First-principles data

Rb2RuO4 (rubidium ruthenate(VI)) in Pnma, (010) facet by DFT (r2SCAN) -> surface energy 0.27 J/m2
AgAsO2 in Pbca by DFT (r2SCAN) -> calculated density 5.26 g/cm³, formation energy with respect to competing phases 69 meV/atom, E_coh 3.72 eV atom⁻¹
CaPdSi in P21/c by isotropic Eliashberg theory in PBEsol -> superconducting transition temperature from isotropic Eliashberg theory 0.6 K
B4C (tetraboron carbide) in Cm by hybrid DFT (HSE06) -> lattice contribution to the thermal conductivity at 300 K, maximum over all directions (Boltzmann transport, HSE06) 190.06 W/(m K), HSE06 isotope effect P = κ_pure/κ_nat − 1 on the lattice thermal conductivity at 300 K 15.0 %
FeCoB in Fmmm by DFT (r2SCAN) -> maximum local magnetic moment 2.40 Bohr magnetons, modulus of the electron spin polarization P(E_F) 59 %, energy of the lowest non-ferromagnetic order relative to the ferromagnetic state 102 meV per magnetic atom
CaTiO3 in R-3c by B3LYP -> cell volume per atom 11.4 Å³/atom [experiment: CaTiO3 (Pnma): volume = 11.18 Å³/atom (298 K, diffraction)]
Zn2Sn2Sb3P in C2, (111) facet by r2SCAN+rVV10 -> surface energy 0.65 J/m2
Ra3BiO in Pm-3m by r2SCAN+rVV10 -> formation energy -1.54 eV atom⁻¹
Rb2Pd3Se4 in Fddd by r2SCAN+rVV10 -> net magnetic moment μ 0.00 μB per atom
YAl3Ge3 in Cmc21 by DFT (r2SCAN) -> calculated density 4.25 g/cm³, formation energy with respect to competing phases -5 meV/atom, E_coh 4.14 eV atom⁻¹, Fermi-level density of states 0.12 per eV per atom
Fe7Co4Ga in P-1, (122) facet by DFT (r2SCAN) -> surface energy 2.43 J/m2
orthorhombic gadolinium scandium oxide by derived from displacements and Berry phases for the dielectric response (r2SCAN) -> lowest polar transverse optical phonon frequency ω_TO 98 cm-1
FeGa4 in Im-3m by DFT (r2SCAN) -> cell volume per atom 17.0 Å³/atom
Mg4TeSe2S in I-42m by hybrid DFT (HSE06) -> calculated minimum direct band gap 3.37 eV
SrCu2GeSe4 in Ama2 by DFT (r2SCAN) -> fraction of the positive contribution to thermal expansion canceled by modes with negative Grüneisen parameters at 300 K (r2SCAN) 0.00 %, orientationally averaged coefficient of linear thermal expansion α_L at 300 K from fully quasiharmonic r²SCAN calculations 17.0 ppm/K, maximum coefficient of linear thermal expansion in any direction at 300 K (r2SCAN) 21.6 ppm/K, r²SCAN coefficient of thermal expansion along the direction of lowest expansion at 300 K 11.4 ppm/K, lowest axial thermal expansion coefficient α_min at 300 K from r²SCAN 11.4 ppm/K
Cd2ZnS3 in Imm2 by DFT (r2SCAN) -> compression modulus 66 GPa
MgTi2N3 in Immm by DFT (r2SCAN) -> ratio of the second-largest to the largest principal plasma energy 0.91, solar-weighted absorptance of a planar surface 58 %, T_vis (daylight, 10 nm thick film) 68 %, −ε_1/ε_2 at 633 nm 0.00, optical reflectivity at a wavelength of 633 nm 19 %, reflectivity difference ΔR between polarisations at λ = 633 nm 7 points
SmFeCo in Imma by DFT (r2SCAN) -> G-modulus 37 GPa, E-modulus 100 GPa
ZnHPO4·H2O in P1 by BSE on r2SCAN -> linear dichroism at the O 1s absorption edge 1.88 Mb, energy of the first O K-edge peak below the conduction band minimum (BSE) -1.1 eV
pyrochlore lanthanum hafnium oxide in Fd-3m by r2SCAN+rVV10, quasi-harmonic to first order -> r²SCAN orientation-averaged coefficient of linear thermal expansion at 300 K 8.2 ppm/K, r²SCAN mean coefficient of linear thermal expansion (CLTE) between 300 and 1000 K 9.2 ppm/K, r2SCAN Grüneisen parameter γ at 300 K 1.83, constant-volume thermal pressure coefficient at 300 K from the r2SCAN functional 4.33 MPa/K [experiment: linear thermal expansion coefficient = 8.76 10⁻⁶/K]
TaIr5 in P4/mmm by r2SCAN+rVV10 -> calculated electronic band gap 0.00 eV
Y2Co2I in P63/mmc by DFT (r2SCAN) -> calculated density 5.98 g/cm³, formation energy with respect to competing phases -23 meV/atom, E_coh 4.37 eV atom⁻¹, Fermi-level density of states 0.36 per eV per atom
ZnBeTe2 in I-42d, temperature: 600, bands: hse06, carriers: electrons, doping: 19 by strained cells' levels (r2SCAN, without spin-orbit coupling) -> deformation potential Ξ of the conduction band 2.9 eV
CaPd8 in I4/mmm by DFT (r2SCAN) -> cell volume per atom 15.8 Å³/atom
Bi2Mo2O9 in Pbcn by r2SCANh -> static dielectric constant 38.3 [experiment: Bi2Mo2O9 (P21/c): static permittivity = 38 (ceramic, at microwave frequency)]
Tl2BaO2 in R-3m by DD-r2SCANH with spin-orbit coupling -> calculated electronic band gap 2.73 eV
Ag2AlBSe4 in I-4 by Boltzmann equation in r2SCAN -> relative coherence contribution to the lattice thermal conductivity at 300 K (BTE, r2SCAN) 22.36 %, maximum-to-minimum directional phonon thermal conductivity ratio at 300 K from the r²SCAN functional 1.34, r2SCAN phonon thermal conductivity κ_ph in the direction of poorest heat conduction at 300 K 0.59 W/(m K), average frequency-normalised phonon broadening at 300 K at the r2SCAN level 4.7 %, average κ_L at 300 K (BTE, r2SCAN) 0.72 W/(m K)
ilmenite-type CuVO3 in R-3 by HSE06, without spin-orbit coupling -> calculated bandgap of the photodiode absorber 1.43 eV
Sc2FeSi2 in C2/m by r2SCAN, for the best-conducting or the mean polarisation -> lowest plasmon resonance energy (max-conductivity or avg. polarization) 17.01 eV
Mn6AlGe in C2/m by DFT (r2SCAN) -> maximum local magnetic moment 3.54 Bohr magnetons, magnetization 0.00 T, modulus of the electron spin polarization P(E_F) 0.00 %
Ti3Ni4P4 in Pm, (001) facet, treated as non-magnetic by DFT (r2SCAN) -> surface energy 1.93 J/m2
GaAlP2 in P-4m2 by Boltzmann equation in r2SCAN -> relative coherence contribution to the lattice thermal conductivity at 300 K (BTE, r2SCAN) 0.10 %, ratio of κ_L in the most conductive direction to that in the least conductive at 300 K (Boltzmann transport, r²SCAN) 1.32, lowest directional κ_L at 300 K (r2SCAN, phonon BTE) 43.31 W/(m K), average relative linewidth ⟨Γ/ω⟩ at 300 K from the r2SCAN phonon Boltzmann equation 0.44 %, average κ_L at 300 K (BTE, r2SCAN) 52.59 W/(m K), average lattice thermal conductivity at 300 K for a grain size of 20 nm (r2SCAN) 7.5 W/(m K)